DFT results

Task: estimate the GFN1-xTB (tight binding) result for an isolated sheet of WS₂ (tungsten disulfide) (biaxially strained in plane by +0.8%).
Answer: lowest q = 0 optical phonon frequency ν_opt (minus sign if imaginary) 305.4 cm^-1

Task: estimate the PBE+U result for Co1 Na1 O4 Ta1 (space group #95).
Answer: magnetic moment per atom 0.00 μB/atom

Q: What does DFT (LDA) give for WZ aluminum arsenide (+1.5% isotropic strain within the (0001) plane) (remark: without LO-TO splitting)?
A: The highest phonon wavenumber at q = 0 (without LO–TO splitting) is 357 cm^-1.
In experiments on unstrained AlAs (zinc blende, F-43m), the highest zone-centre phonon is 363 cm⁻¹ (Raman).

Q: What does GW (G0W0@PBE) give for Ga1 In1 O4 Zn1 (space group #160)?
A: The calculated electronic band gap is 2.87 eV.
As measured, Ga1 In1 O4 Zn1 (R-3m) has a band gap of 3.5 eV (single crystal).

Task: estimate the HSE06@PBE result for Rb4 S4 Se1 (space group #215) (shear strain of +3% between the [110] and [001] directions).
Answer: calculated electronic band gap 1.87 eV

Task: estimate the GFN1-xTB (tight binding) result for CuPt-ordered GaAlAs₂.
Answer: V/N 22.8 Å³/atom

Q: What does SCAN give for S1 Te1 W1 (space group #186) (ordered P3m1 structure with 40% unlike-atom pairs) (remark: doubtful: it includes the strain energy of another functional's geometry)?
A: The E_rel (reference: P3̄m1 ordering, 10% unlike pairs) is -17.07 meV atom⁻¹.

Q: What does DFT-PBEsol give for Ga4InN5 (space group R-3m) (+1% biaxial strain in the (0001) plane, other dimensions held)?
A: The average nearest-neighbour interatomic distance is 2.154 angstrom, the d_min(N–first shell) is 2.128 angstrom and the longest N bond length in the first coordination shell is 2.281 angstrom.

Task: estimate the PET-OMat-S (machine-learned potential) result for Na9 Pb4 (space group #63).
Answer: enthalpy of formation -0.16 eV/atom
Experimentally, Na9 Pb4 (P63/mmc) has a formation enthalpy of -272 kJ/mol (298 K).

Task: estimate the LAK result for Ba2InTaO6 (space group P4/mmm) (-1.5% biaxial strain in the (110) plane, other dimensions held).
Answer: calculated electronic band gap 0.97 eV

Task: estimate the DFT-PBEsol result for Hg1 Mn3 S3 Se1 (space group #6).
Answer: V/N 23.0 Å³/atom

Task: estimate the PBE0@PBE result for Al1 N3 Sr3 (space group #176).
Answer: calculated electronic band gap 2.08 eV